DFT results

We ran MACE-MPA-0 (machine-learned potential) on CoPdAgIn in Pmmm and found that its mean atomic volume is 16.3 Å^3/atom.
We ran DFT (PBEsol) on Ag3AuS2 in R32 and found that its effective mass of electrons is 0.41 mₑ.
We ran r2SCAN meta-GGA on Cd₃Zn₃SeTe₅ in P3m1 (uniaxial [0001] strain of +3%) and found that its strain energy is 6.290 meV atom⁻¹ and its uniaxial stress (tension positive) is 2.194 GPa.
When GeGaSbSe in P3m1 is calculated with r²SCAN+rVV10, the harmonic average of the effective mass of holes over crystal directions is 0.232 mₑ.
When MgSi₂O₅ in Cmcm is calculated with DFT (PBEsol), the harmonic average of the effective mass of holes over crystal directions is 2.652 mₑ, the shear modulus (VRH average) is 83.78 GPa, the Hill Young's modulus EH is 216.4 GPa, the isotropic Poisson ratio (VRH) is 0.292 and the isotropic aggregate VP is 9.014 km s⁻¹.
We ran DFT (PBEsol) on TiV₃Mo₂C₃ in P3m1 and found that its ΔHf is -0.46 eV/atom.
When ordered Si₀.₁₂₅Ge₀.₈₇₅ in P3m1 is calculated with DFT (PBEsol) (remark: without LO-TO splitting), the highest-frequency Γ mode without LO–TO splitting is 388 cm⁻¹.
We ran PET-OMat-S+D3(BJ) (machine-learned potential) on ZrVI₆ in P3̄1m (remark: not the ground state) and found that its ΔHf is -1.07 eV/atom.
We ran r2SCAN meta-GGA on Zn3S2Se in P63mc and found that its ΔHf is -0.93 eV/atom.
We ran DFT (PBEsol) on Cs₅AgCl₄ in I4/mmm (uniaxial [001] strain of -0.8%) and found that its frequency of the lowest Γ-point optical mode (negative values denote imaginary frequencies) is 15.06 cm⁻¹.
When Ca₂IrCdC in P4/mmm (constrained to the Ca₂IrAgC lattice) is calculated with DFT (PBEsol), the electronic density of states near the Fermi level (within about 0.2 eV) is 0.434 states/eV per atom.
In experiments on TiPdGe (P-62m), the volume is 15.52 Å³/atom (293 K, diffraction). When TiPdGe in P6̄2m is calculated with SOGGA, the mean atomic volume is 15.1 Å^3/atom.